Simulation summary

Y2RhZn(100) [P21/m] by RPBE → adsorption energy of atomic oxygen at the GGA-RPBE level -1.934 eV
SrBe3O4(10-11) [P-62c] by r2SCAN → surface energy σ 1.32 J/m2
Sr3Ga3SbSi2O14 [P321], N interstitial by r²SCAN, against HSE06's band edges → EC − ED 3.31 eV, EA − EV 3.26 eV, energy separation between the deepest defect level and the nearest band edge 2.25 eV
MnRuBe4 [F-43m] by r2SCAN → elastic shear modulus 151 GPa, Young modulus 352 GPa
Bi3SbS6 [P21/m] by r²SCAN+rVV10 → elastic shear modulus 12 GPa, Young modulus 31 GPa
ZrNbNi6 [P4/mmm] by r2SCAN → elastic shear modulus 47 GPa, Young modulus 132 GPa
perovskite CaZrS3 [Pnma] by the Wannier-Mott model (on r²SCAN's masses and permittivity) (remark: by the Wannier-Mott model) → computed exciton binding energy Eb accounted for in the optical band gap 0.04 eV
Sc2Ta3Ge4 [P21/c] by r²SCAN+rVV10 → ΔHf -0.71 eV per atom
SrMg2Ga2N4 [P4/m] by r2SCAN → net magnetic moment μ 0.00 μB/atom
Sm2Rh3Ge(0001) [R-3m] by RPBE → RPBE molecular adsorption energy of N2 -0.56 eV
half-Heusler MgCuSb by r²SCAN+rVV10 → bulk modulus B 78 GPa
Pt5Cu2Sn [Pbam], pH: 7 by a Pourbaix diagram (r²SCAN, with tabulated energies of ions and oxides) → Gibbs free energy relative to the stable Pourbaix phases at 1.23 V and pH 7 1.32 eV per atom, mole fraction of constituent elements other than O and H leached or evolved as gas at 1.23 V, pH 7 0.00 %, volume of oxygen-bearing solid decomposition products relative to the original volume at 1.23 V and pH 7 2.0